Calculated properties

hybrid DFT (HSE06) gives alpha-P4S4 in C2/c a calculated minimum direct band gap of 2.94 eV. hybrid DFT (HSE06) gives double perovskite Cs2NaScCl6 in Fm-3m a calculated minimum direct band gap of 5.54 eV and a calculated E_g (with SOC) of 5.52 eV. hybrid DFT (HSE06) predicts that MgBr2 in P-3m1 has a calculated minimum direct band gap of 5.58 eV. Experiment gives MgBr2 (P-3m1) a band gap of 8.2 eV. hybrid DFT (HSE06) gives stannite-type Cu2ZnGeS4 a calculated minimum direct band gap of 1.68 eV and a calculated E_g (with SOC) of 1.67 eV. When Cu2ZnGeS4 (I-42m) is measured, the band gap is 2.25 eV (stannite, 300 K, direct). hybrid DFT (HSE06) predicts that Ag2 Mg1 Se4 Si1 in I-42m has a calculated minimum direct band gap of 1.85 eV, a density of 4.78 g/cc and an energy above the lowest-energy combination of other phases of 21 meV atom⁻¹. hybrid DFT (HSE06) gives Hg2 O5 Te1 in Pna21 a calculated minimum direct band gap of 1.86 eV and a calculated E_g (with SOC) of 1.85 eV. hybrid DFT (HSE06) gives Mg2HgZn2Se5 in I-4m2 a calculated minimum direct band gap of 1.92 eV and a calculated E_g (with SOC) of 1.81 eV. DFT (r2SCAN) predicts that alpha-AgVO3 has a calculated minimum direct band gap of 2.20 eV. hybrid DFT (HSE06) gives defect chalcopyrite ZnGa2Te4 a calculated minimum direct band gap of 1.99 eV. Measurements on it find a band gap of 1.35 eV (defect chalcopyrite, 298 K, structure assignment uncertain). hybrid DFT (HSE06) gives P5 Y1 in P21/m a calculated minimum direct band gap of 1.37 eV and a calculated E_g (with SOC) of 0.70 eV. hybrid DFT (HSE06) gives SmScO3 in Pnma (remark: 4f levels left out) a calculated minimum direct band gap of 6.23 eV and a calculated E_g (with SOC) of 6.21 eV. In the lab, SmScO3 (Pnma) shows an optical gap of 5.55 eV (from extrapolating the direct absorption edge, at an unstated temperature, by spectroscopic ellipsometry, on a film). hybrid DFT (HSE06) predicts that Cu2 Rb2 Se4 Th1 in C2/m has a calculated minimum direct band gap of 1.66 eV.